[DFT (PBE)] 3C-silicon carbide (110) (space group F-43m), slab thickness 15.4 Å, H-passivated: VBM depth below vacuum = 5.08 eV
[r2SCAN meta-GGA] Rb2Pd3Se4 (space group Fddd), (010) surface, 8.3 Å film: avg. NN distance rNN = 2.659 Å, separation of the film's two opposite outermost atomic planes = 6.982 Å, minimum atomic pair distance r_min = 2.372 Å
[HSE06@PBE] α-quartz SiO2 (space group P3121), (0001) surface, 10.9 Å film: electron affinity (EA) = 4.06 eV; vs measured: SiO2 (phase not stated): electron affinity = 0.9 eV
[r2SCAN meta-GGA] eitelite Na2MgC2O6, P atom occupying an O lattice site, site fraction 1/24: calculated widest gap in the density of states around EF = 2.050 eV, calculated gap between the highest occupied and lowest unoccupied levels = 1.767 eV
[DFT (PBEsol)] SrSnP, (100) film, about 9 Å thick (on the ordered crystal's own axes): a-axis lattice constant = 4.325 Å, b lattice parameter = 8.892 Å, avg. NN distance rNN = 2.622 Å, thickness between the outermost atoms = 6.413 Å
[r2SCAN meta-GGA] γ′-TaCo3, Sc atom occupying a Ta lattice site, site fraction 1/8: substitution energy = 0.77 eV
[DFT-LDA] Li2AuGa (space group F-43m), (110) surface, 8.7 Å film: work function φ = 3.89 eV
[GLLB-SC] HfZrSe4 (space group C2/m): calculated minimum vertical band gap = 0.732 eV
[HSE06 hybrid DFT] Sr2NF (strontium nitride fluoride) (space group R-3m), (11-20) surface plane, 7.6 Å slab: calculated band-gap energy = 1.17 eV
[DFT (PBE)] Ba2 O9 Sr1 Ti3 (space group Pmm2), neutral O-site vacancy (site 1 of 6), 30 atoms/cell: avg. 1NN radial relaxation around the defect (+ outward, − inward) = 0.108 Å, maximum host-atom displacement = 0.241 Å
[DFT (PBEsol)] Se1 Sn3 Te2 (11-20) (space group P-3m1), 8.9 Å slab: electron affinity (EA) = 3.87 eV
[DFT (PBEsol)] Br2 Cs1 K1 (11-20) (space group R-3m), 9.9 Å slab: calculated band-gap energy = 3.79 eV
[WC] Cd1 Pb1 (11-20) (space group P-6m2), 5.1 Å slab (remark: doubtful: it includes the strain energy of another functional's geometry): specific surface energy = 0.41 J m-2
[DFT (PBE)] C1 Ta1 Ti1 (11-20) (space group R3m), 7.7 Å slab (remark: doubtful: it includes the strain energy of another functional's geometry): specific surface energy = 3.35 J m-2
[HSE06@PBE] ferroelectric lithium tantalate: calculated minimum vertical band gap = 5.595 eV; vs measured: smallest direct gap = 4.9 eV (298 K)
[DFT (PBE)] Cd3 S1 Se2 Te2 Zn2 (space group Cm): energy of mixing ΔE_mix (reference states: Zn5SSe2Te2 and Cd5SSe2Te2, both in space group Cm) = 12.98 meV per atom
[rSCAN] β-trilithium phosphate, Mn atom occupying a Li lattice site (site 1 of 2), dopant: Mn, 16.7% (remark: doubtful: the cells may differ in a second way, such as a distortion that only some of them made, so their differences needn't come from the stated change): maximum site-projected spin moment = 3.747 Bohr magnetons
[HSE06@PBE] GeS (germanium monosulfide) (space group R3m), (11-20) surface plane, 9.4 Å slab: VBM depth below vacuum = 4.95 eV; vs measured: GeS (orthorhombic layered, Pnma): ionisation energy = 5.74 eV (XPS)
[DFT-LDA] SnSSe (space group P63mc), sheet, 4 layers (remark: doubtful): VBM depth below vacuum = 6.50 eV
[DFT (PBE)] S1 Se2 Zn3 (space group P6_3mc): a-axis lattice constant = 3.982 Å, length of lattice vector c = 19.62 Å
[DFT (PBEsol)] Cs3 K1 (space group Fm-3m): calculated band-gap energy = 0.00 eV
[DFT (PBEsol)] As3 Cd4 Rb1 (11-20) (space group R-3m), 6.7 Å slab: avg. NN distance rNN = 2.760 Å, separation of the film's two opposite outermost atomic planes = 4.972 Å, minimum atomic pair distance r_min = 2.574 Å
[MACE-MPA-0+D3(BJ) (machine-learned potential)] Ge1 O16 Si3 Sn4 (space group Pmm2): heat of formation = -2.18 eV per atom
[r2SCAN+rVV10] hexagonal tantalum disilicide (0001), 8.7 Å slab: calculated band-gap energy = 0.00 eV; vs measured: bulk TaSi2 (P6222): band gap = 0 eV (a metal, no gap)